First-principles data

Formula, Symmetry, System, expt., Theory, Result
SnO2, P-3m1, -, "SnO2 (tetragonal, P42/mnm): formation enthalpy -580.7 kJ/mol, or -2.006 eV/atom (298 K)", LDA, E_form -1.74 eV per atom
elpasolite Cs2LiYCl6, Fm-3m, +0.5% biaxial strain in the (110) plane, unstrained Cs2LiYCl6 (Fm-3m): band gap 7.5 eV (estimate from optical spectroscopy), HSE06@PBE, theoretical bandgap energy 6.55 eV